When a Bi5Ba5O13(001) slab (C2) is calculated with r2SCAN (remark: perhaps lowered by a distortion), the surface energy is 0.50 J/m^2.

When a W2Si(012) slab (Fddd) is calculated with r2SCAN, the work function Φ is 4.53 eV.

When GaZnCuSe3 (Cm) is calculated with r2SCAN, the density is 5.44 g/cc, the energy above the convex hull of competing phases is 15 meV atom⁻¹ and the crystal binding energy relative to isolated atoms is 3.28 eV per atom.

When YMn6Sn6 (P6/mmm) is calculated with r2SCAN (remark: the magnetic order is undecided), the net magnetic moment μ is 1.60 μB per atom.

We ran r2SCAN on Fe15Ti16Sb (Fm-3m) and found that its bulk modulus K is 107 GPa.

We ran r2SCAN+U on a 3R-FeAgO2(01-12) slab and found that its VBM depth below vacuum is 5.37 eV.

We ran HSE06 on Zn2TeCl3 (P21/c) and found that its calculated band gap Eg is 3.46 eV.

When In9Cu11 (P2/m) is calculated with RPBE (remark: +0.97 eV and +0.61 eV on other faces), the ΔE_COOH* − ΔE_HCOO* calculated with RPBE is 0.701 eV.

We ran r2SCAN on Fe5SiB2 (I4/mcm) and found that its modulus of rigidity is 127 GPa and its Young's modulus (Y) is 316 GPa.

We ran r2SCAN+rVV10 on a PdNiSb6(010) slab (C2/m) (spin polarization neglected) and found that its surface energy is 0.68 J/m^2.

We ran r2SCAN on the silicon interstitial in Co7W (P-6m2) and found that its M_tot(host cell + one Si atom) − M_tot(host cell) is 9.44 μ_B.

When dolomite-type MgSnB2O6 is calculated with an optimally tuned hybrid (PBE-based), the tuned short-range exact-exchange mixing parameter is 31.5 % and the spread of the Wannier function used for tuning is 0.89 Å².

We ran r2SCAN on a Mg5SeS4(112) slab (I4/mmm) and found that its surface energy is 0.52 J/m^2.

We ran r2SCAN+rVV10 on NbEr8Eu7Te16 (R-3m) and found that its E_f is -1.59 eV per atom.

When the chlorine interstitial in Zr5CN4 (R-3m) is calculated with r2SCAN (remark: with the framework broken), the Eb of one added Cl atom is -5.52 eV.

When MoVO2 (R-3m) is calculated with r2SCAN, the volume per atom is 11.2 Å^3/atom.

When MgCl2 (Im-3m) is calculated with HSE06, the calculated minimum direct energy gap is 3.60 eV. When MgCl2 (R-3m) is measured, the band gap is 9.2 eV.

We ran r2SCAN on a Nd4La4O7S4(100) slab (Cm) (remark: may be polar) and found that its surface energy is 0.93 J/m^2.

When InAs is calculated with r2SCANh, the calculated minimum direct energy gap is 0.53 eV, the density is 5.58 g/cc and the energy above the convex hull of competing phases is -340 meV atom⁻¹. Experiment gives it a band gap of 0.36 eV (sphalerite, at Γ) and a density of 5.67 g/cm³ (cubic, 298 K).

We ran r2SCAN on a neutral Li vacancy in Li7O2Cl3 (I4/mmm) (Li-rich) and found that its energy of formation is 3.91 eV.

We ran r2SCAN on Tc2WHf (Fm-3m) and found that its volume per atom is 16.0 Å^3/atom.

We ran r2SCAN on the (110) surface of K2Pb2O3 (I213) and found that its surface energy is 0.51 J/m^2.

When Ga4As2O9 (Pbam) is calculated with HSE06, the calculated minimum direct energy gap is 4.90 eV.

When the (110) surface of Ca8Zn4Ge5Si3O28 (P1) is calculated with r2SCAN+rVV10 (remark: from the mean of two faces 0.4 eV apart), the semi-local DFT electron affinity (EA) is 2.94 eV and the ionization potential (semilocal DFT) is 6.99 eV.

When a neutral oxygen-site vacancy in Sn3HfO8 (P2) is calculated with r2SCAN, the vacancy-induced Δμ_tot is 0.00 μ_B.

We ran r2SCAN+rVV10 on Ga2PdY (Cmcm) (face: (0 1 0)) and found that its E_surf of the energetically most favourable (010) termination is 1.43 J/m^2.

We ran r2SCAN on Ru3Er2Ge5 (Ibam) and found that its modulus of rigidity is 76 GPa and its Young's modulus (Y) is 196 GPa.

When L12 Pt3Ni is calculated with r2SCAN, the volume per atom is 14.3 Å^3/atom.

We ran r2SCAN on an AlPd6(10-10) slab (R-3m) and found that its surface energy is 1.61 J/m^2.

When AgVP2Se6 (P1) is calculated with r2SCAN+rVV10, the maximum local magnetic moment is 1.84 μ_B and the saturation magnetization is 0.10 T. As measured, AgVP2Se6 (C2) has a saturation moment per atom of 0.15 μB (isothermal magnetization).

We ran r2SCAN on Zn2PdBa3 (C2/m) and found that its volume per atom is 35.0 Å^3/atom.

We ran HSE06 on TlAs3O8 (P-3) and found that its net magnetic moment μ is 0.00 μB per atom.